Calculated properties

HfO2 (hafnium dioxide) [P4_2/nmc]
functional: PBE0
formation energy: -3.6 eV per atom
observed: HfO2 (phase not stated): formation enthalpy -3.94 eV/atom (298 K)

inverse spinel magnesium gallium oxide [Imma], (0 0 1) surface plane
functional: r²SCAN
VBM depth below vacuum: 8.1 eV

PdPt2Ag12Au21 intermetallic [P-1]
functional: r²SCAN
crystal density: 15.91 g/cm^3
E_hull (compound itself excluded from the hull): 7 meV per atom
cohesive energy Ec: 3.45 eV per atom
DOS at the Fermi level: 0.26 per eV per atom

antiperovskite Ca3SnO [Pm-3m]
functional: r²SCANh
calculated minimum vertical gap between the valence and conduction bands: 0.49 eV
crystal density: 3.79 g/cm^3
E_hull (compound itself excluded from the hull): -58 meV per atom

cesium silver vanadium telluride (Cs2AgVTe4) [Fddd]
functional: r²SCAN+rVV10
incompressibility: 16 GPa

Cd3Te2S [P3m1]
functional: r²SCAN
incompressibility: 45 GPa

lithium yttrium germanide (LiYGe) [Pnma]
functional: r²SCAN
formation energy: -0.8 eV per atom

PtAgAu4 intermetallic [Cmcm]
functional: r²SCAN+rVV10
magnetization M: 0.0 μ_B/atom

titanium vanadium carbide (TiVC2) [R-3m], (10-14) surface plane, sites: 1
functional: RPA, on RPBE's structures
ΔE_H* (RPA): 0.00 eV
ΔE_S* (RPA): -0.81 eV
hydrogen adsorption energy minus sulfur adsorption energy within the random-phase approximation (RPA): 0.81 eV

TaAsO4 [I-4], start: r²SCAN
functional: GW (G0W0@r²SCAN)
calculated Eg: 5.7 eV

BaSrCa3V3O13 [P-3]
functional: r²SCAN+U
formation energy: -3.0 eV per atom

Mg6Zr21C26 [Fm-3m]
functional: r²SCAN
incompressibility: 187 GPa

calcium cobalt germanide (CaCoGe) [P4/nmm]
functional: r²SCAN
shear modulus: 45 GPa
elastic modulus (E): 110 GPa

Mg2SeS [R-3m], (10-14) surface plane
functional: r²SCAN+rVV10
VBM depth below vacuum: 5.3 eV

Ni2IrPd7 intermetallic [P4/mmm]
functional: r²SCAN
maximum on-site magnetic moment: 0.84 μ_B
volume magnetization μ0M: 0.13 T
abs(P(EF)): 30 %
energy by which FM order is favored over the best competing order: -18 meV per magnetic atom

Zr3SiC2 [P63/mmc]
functional: r²SCAN
crystal density: 5.93 g/cm^3
E_hull (compound itself excluded from the hull): 76 meV per atom
cohesive energy Ec: 7.07 eV per atom
DOS at the Fermi level: 0.28 per eV per atom

Rb2MnSnSe2S2 [P-42_1m]
functional: r²SCAN+rVV10
formation energy: -1.1 eV per atom

LiGaO2 (lithium metagallate) [I-42d]
functional: HSE06
calculated minimum vertical gap between the valence and conduction bands: 5.08 eV
crystal density: 4.19 g/cm^3
E_hull (compound itself excluded from the hull): 18 meV per atom
observed: LiGaO2 (Pna21): band gap 5.6 eV (powder, optical band gap); LiGaO2 (orthorhombic, Pna21): density 4.175 g/cm³

Co2(TeO3)F2 [Pnma]
functional: r²SCAN+U
shear modulus: 44 GPa
elastic modulus (E): 111 GPa

Ga8Al8GeSi3Sb8Te4 [P222]
functional: r²SCAN+rVV10
incompressibility: 57 GPa

Cs2Sb3As3Te [P-1]
functional: r²SCAN+rVV10
shear modulus: 5 GPa
elastic modulus (E): 13 GPa

magnesite (magnesium carbonate) [R-3c]
functional: r²SCAN
hole self-trapping energy: 0.87 eV
single-particle level of the hole polaron measured from the VBM: 2.18 eV

potassium sodium molybdenum oxide (KNaMo3O10) [Pnma]
functional: r²SCAN+U
formation energy: -2.0 eV per atom

KLaTi2Bi2O2 [P4/nmm]
functional: r²SCAN+rVV10
magnetization M: 0.0 μ_B/atom